First-principles data

We ran PBEsol on GeO2 (space group Pbca) (remark: without LO-TO splitting) and found that its highest optical phonon frequency at Γ is 814 1/cm. Experimentally, GeO2 (rutile, P42/mnm) has a highest zone-centre phonon of 870 cm⁻¹ (single crystal, nonpolarized backscattering Raman). When Al2In5As5P2 (space group #160) is calculated with r2SCAN (remark: without LO-TO splitting), the highest optical phonon frequency at Γ is 385 1/cm. When AlCs2Cl5 (space group #123) is calculated with PET-MAD-S 1.6 (machine-learned potential), the bulk modulus K is 13 GPa. When CsYCdCl6 (space group P312) is calculated with PET-OMAD-S+D3(BJ) (machine-learned potential), the average volume per atom is 32.0 Å^3/atom.